Crystal; Space group; System; Functional; Remark; Result; expt.
TaPb2LaO6; No. 225; -; DFT (r2SCAN); -; "density ρ 8.611 g cm⁻³; average distance from each atom to its closest neighbor 2.230 angstrom; cell parameter a 8.619 angstrom; mean bond length between the La site and its 6 nearest neighbours 2.329 angstrom"; -
ZnMgO2; No. 12; -3.6% axial strain in the [100] direction; DFT (PBEsol); doubtful; directional harmonic mean hole mass ⟨1/mh*⟩⁻¹ 0.926 m_0; -
SnCuAg2; No. 6; +1.2% biaxial strain parallel to (001); DFT (r2SCAN); doubtful; energy relative to the unstrained structure 1.306 meV/atom; -
Pt4ZrHf; No. 216; -; DFT (PBEsol); -; ΔEf -0.83 eV per atom; -
Al2Tl2SSe3; No. 156; -; PBE+D3(BJ); -; V/N 26.2 Å³ per atom; -
In4Gd2Sr6O15; No. 5; -; PBE+U; -; calculated lowest unoccupied minus highest occupied band energy on the Brillouin-zone sampling grid (can exceed the band gap, 0 if smaller than 0.1 eV) 1.88 eV; -
double perovskite TiLa2MgO6; -; -1.6% axial strain in the [100] direction; DFT (PBEsol); -; "cell parameter a 5.436 angstrom; cell parameter along the b axis 5.605 angstrom; c lattice constant 9.551 angstrom; density ρ 6.183 g cm⁻³; average distance from each atom to its closest neighbor 2.048 angstrom; minimum first-shell coordination distance d_min of La 2.373 angstrom"; TiLa2MgO6 (P21/c): a = 5.564 Å (powder XRD, on the paper's own axes)
SnSiO4; No. 65; -; DFT (r2SCAN); -; V/N 9.9 Å³ per atom; -
AlCl3; No. 12; +2% biaxial strain parallel to (001); PBEsol+D3; -; V/N 22.0 Å³ per atom; unstrained AlCl3 (C2/m): volume = 22.09 Å³/atom (diffraction)
Sr2HfTiO6; I4/m; -1.5% biaxial strain in the (001) plane; MACE-MPA-0 (machine-learned potential); -; V/N 12.8 Å³ per atom; -
Mg4CuO5; I4/mmm; -; DFT (PBEsol); -; V/N 9.3 Å³ per atom; -
MnMgSSe; No. 160; -; DFT (PBEsol); not the ground state; average electron effective mass 0.61 m_0; -
TiNb3Co4; P4/mmm; +2% biaxial strain in the (001) plane, other dimensions held; DFT (LDA); -; "N(E) within ~0.2 eV of EF 1.695 states/eV per atom; spin polarization around the Fermi energy -12.36 %; largest single-site spin moment (m_max) 0.623 μB"; -
ScB12; Fm-3m; -; DFT (PBE); -; N(E) within ~0.4 eV of EF 0.080 states/eV per atom; -
Sn3TiS8; No. 166; +1% axial strain in the [11-20] direction; DFT (LDA); -; "energy relative to the unstrained structure 0.444 meV/atom; σ (uniaxial, tension positive) 0.656 GPa"; -
Mg3As2O8; No. 14; -; DFT (PBE); -; "density ρ 3.234 g cm⁻³; average distance from each atom to its closest neighbor 1.785 angstrom; cell parameter a 5.368 angstrom; cell parameter along the b axis 8.470 angstrom; c lattice constant 9.136 angstrom; cell angle beta (conventional cell) 119.9 deg"; -
Al2GaScSb4; No. 8; -; rSCAN; -; calculated band gap 1.00 eV; -
SrK4Se2F2; No. 123; -; PET-MAD-S 1.6+D3(BJ) (machine-learned potential); -; ΔEf -1.92 eV per atom; -
SnInAg2; No. 187; -; PET-MAD-S 1.6 (machine-learned potential); -; bulk elastic modulus 61 GPa; -
VTi3O8; No. 12; +1.5% biaxial strain parallel to (100); PW91+U; -; largest single-site spin moment (m_max) 0.979 μB; -
WSnS4; No. 10; at p = 2 GPa; rev-vdW-DF2; -; "maximum first-shell S–neighbour separation r_max 2.640 angstrom; change in cell volume -4.774 %"; -
ZrO2; P42/nmc; +2.4% uniaxial strain along [001]; MACE-MPA-0 (machine-learned potential); without LO-TO splitting; top zone-centre optical mode 600 cm⁻¹; unstrained ZrO2 (tetragonal, P42/nmc): highest zone-centre phonon = 648 cm⁻¹ (powder, Raman spectroscopy)
NiCoRuGe6; No. 156; -; DFT (PBEsol); -; V/N 15.5 Å³ per atom; -
Hf3Si3N8; R3; +2.25% uniaxial strain along [0001], other dimensions held; DFT (PBE); doubtful; "directional harmonic mean hole mass ⟨1/mh*⟩⁻¹ 2.406 m_0; energy relative to the unstrained structure 6.859 meV/atom"; -
Sn2WMoSe8; Imm2; -1.2% uniaxial strain along [001]; rev-vdW-DF2; -; "N(E) within ~0.4 eV of EF 0.332 states/eV per atom; energy relative to the unstrained structure 1.123 meV/atom; σ (uniaxial, tension positive) -1.226 GPa"; -
PbGaCo3Mn3; No. 99; -; SevenNet-l3i5 (machine-learned potential); -; C44 97.49 GPa; -
hcp Au; P63/mmc; -; DFT (PBE); doubtful; "N(E) within ~0.2 eV of EF 0.314 states/eV per atom; E − E_fcc 12.05 meV/atom"; -
KRbH2; No. 123; -; TPSS; -; calculated direct band gap 3.312 eV; -
TiHf4C5; No. 166; -; SCAN; doubtful: it includes the strain energy of another functional's geometry; ΔEf -1.07 eV per atom; -
GeTa2C2Sn; No. 156; +1% biaxial strain parallel to (0001), zero out-of-plane strain; DFT (LDA); -; "N(E) within ~0.2 eV of EF 0.562 states/eV per atom; energy relative to the unstrained structure 3.034 meV/atom; average in-plane stress (σxx + σyy)/2 (tensile > 0) 3.047 GPa"; -
V3CoBaO8; No. 166; -; PBE+U; -; V/N 15.2 Å³ per atom; -
Co4InP; P-6m2; -; SevenNet-0 (machine-learned potential); -; V/N 12.1 Å³ per atom; -